Computed values

## tetragonal Ca8CdPd3 in P422
MACE-MPA-0 (machine-learned potential) results
formation enthalpy: -0.46 eV per atom

## CaAu2In2 in I4/mmm
DFT-PBEsol results
density of states within about 0.2 eV of the Fermi energy: 0.490 states/eV per atom
intraband plasma frequency ωp (isotropic average): 6.577 eV
ab-plane unscreened plasma frequency: 6.616 eV
intraband plasma frequency ωp (E ∥ c): 6.500 eV
product of resistivity and electron mean free path, averaged over directions: 10.54 10⁻¹⁶ Ω m²
ρλ perpendicular to the c-axis: 10.18 10⁻¹⁶ Ω m²

## SrOs2O6 in P-31m
DFT-PBEsol results
remark: doubtful: the gap is so narrow that the bands may be crossed or inverted
calculated lowest direct bandgap: 0.178 eV

## rhombohedral GaAl4AsSb4 in R3m, (0001) biaxial strain, ε = +3%
DFT-PBEsol results
remark: without LO-TO splitting
ω_max(Γ): 347 cm-1

## tetragonal MgZn2SbS4 in I-42m
r2SCAN+SOC results
remark: doubtful: it includes the strain energy of another functional's geometry
formation enthalpy: -0.66 eV per atom

## AlPSe3 in C2/m
HSE06+D3(BJ) results
me*: 0.30 m_e

## cubic Ru2Si in Fm-3m
MACE-MPA-0 (machine-learned potential) results
cell volume per atom: 15.2 Å³ per atom

## GaSc2Al2N5 in C2
optPBE-vdW results
remark: doubtful
reciprocal of the direction-averaged inverse hole effective mass: 3.144 m_e

## Cs2SrMg2S4 in C2/m
DFT-PBEsol results
θD from the mean sound velocity: 235.2 K

## zincblende MgTe, -3% (111) biaxial strain, out-of-plane dimension fixed
HSE06+BSE results
refractive index at λ = 589 nm from the Bethe–Salpeter equation: 2.648

## orthorhombic YRhC2 in Amm2, uniaxially strained by +1% along [010]
DFT-HSE06 results
density of states within about 0.2 eV of the Fermi energy: 0.121 states/eV per atom
strain-induced change in total energy: 0.968 meV atom⁻¹
uniaxial tensile stress (negative in compression): 2.191 GPa

## monoclinic YAgSn2S4 in P2/m, +2% axial strain along [001] at fixed cross-section
DFT (LDA) results
strain-induced change in total energy: 3.413 meV atom⁻¹
uniaxial tensile stress (negative in compression): 2.487 GPa

## triclinic C2F6O3 in P-1, at 1.5 gigapascals
r2SCAN+D3(BJ) results
remark: without LO-TO splitting
ω_max(Γ): 1285 cm-1

## tetragonal Ba2Cu in I4/mmm, keeping the Ba2Ag lattice
DFT-PBEsol results
density of states within about 0.2 eV of the Fermi energy: 0.950 states/eV per atom
average Fermi velocity: 3.729 10⁵ m/s

## orthorhombic Sc3NiCu2 in Cmmm, (001) biaxial strain, ε = -3%
PET-OMat-S (machine-learned potential) results
lowest optical phonon frequency at Γ (imaginary shown as negative): 58.89 cm-1

## orthorhombic BiPO4 in Cmcm
r2SCAN+D4 results
cell volume per atom: 13.2 Å³ per atom
expt.: BiPO4 (P21/m): volume 13.44 Å³/atom (diffraction)

## HfZrNbTe6 in P3m1
rVV10 results
elastic stiffness constant C33: 44.45 GPa
elastic stiffness constant C44: 16.65 GPa
Poisson's ratio from the Hill-averaged bulk and shear moduli: 0.231

## monoclinic RbKCaSnO4 in P2/m
DFT-r2SCAN results
me*: 0.35 m_e

## monoclinic BaIn2TeSe3 in C2, (100) biaxial strain, ε = -2%
DFT-r2SCAN results
lowest optical phonon frequency at Γ (imaginary shown as negative): 32.60 cm-1
average high-frequency dielectric constant: 6.256
static refractive index n(0) averaged over directions: 2.501

## NaGaPH in P3m1
DFT-PBEsol results
total (electronic + ionic) dielectric constant: 12.0

## trigonal Pb2MnI6 in P-31m
r2SCAN+rVV10 results
remark: doubtful; without LO-TO splitting
ω_max(Γ): 139 cm-1

## trigonal Fe5Pb in P-3m1
DFT-HSE06 results
remark: without LO-TO splitting
ω_max(Γ): 272 cm-1

## orthorhombic Ti2NbPd in Cmmm
DFT (LDA) results
density of states within about 0.4 eV of the Fermi energy: 1.013 states/eV per atom

## orthorhombic Ag2FeVS4 in Amm2
rev-vdW-DF2 results
remark: not the ground state
magnetic moment per atom: 0.11 μ_B/atom

## tetragonal WTa2Al in P42/mmc
DFT-r2SCAN results
cell volume per atom: 16.6 Å³ per atom

## Mg2GeO4 in Fd-3m, at 9 GPa
WC results
cell volume per atom: 9.7 Å³ per atom
expt.: Mg2GeO4 (Fd-3m) at ambient pressure: volume 10.01 Å³/atom (diffraction)

## Ge3Si5 in R3m, +0.8% uniaxial strain along [0001]
DFT-HSE06 results
cell parameter a: 3.902 Å
lattice parameter c: 38.59 Å
ρ: 3.509 g/cm3
mean NN distance: 2.387 Å
shortest Si–neighbor distance in the first coordination shell: 2.365 Å
maximum first-shell Si–neighbour separation r_max: 2.421 Å

## trigonal CdHgZn2Se4 in P3m1
DFT (LDA) results
remark: doubtful: it includes the strain energy of another functional's geometry
formation enthalpy: -0.46 eV per atom

## Pb2SeS3 in Fmm2
DFT-PBEsol results
remark: doubtful: the cell and its end members may not have kept one structure
mixing enthalpy with respect to I4/mcm PbSe2 and I4/mcm PbS2: 10.72 meV atom⁻¹

## tetragonal zircon BiVO4, (001) biaxial strain, ε = +0.8%
DFT (LDA) results
cell volume per atom: 14.2 Å³ per atom
expt.: unstrained BiVO4 (I41/amd): volume 14.63 Å³/atom (diffraction)

## SrPtGa3 in I4mm
DFT-r2SCAN results
density of states within about 0.2 eV of the Fermi energy: 0.383 states/eV per atom
intraband plasma frequency ωp (isotropic average): 5.634 eV
ab-plane unscreened plasma frequency: 5.968 eV
intraband plasma frequency ωp (E ∥ c): 4.899 eV
product of resistivity and electron mean free path, averaged over directions: 12.76 10⁻¹⁶ Ω m²
ρλ perpendicular to the c-axis: 11.18 10⁻¹⁶ Ω m²

## hexagonal BaGa2O4 in P6322
DFT (LDA) results
me*: 0.36 m_e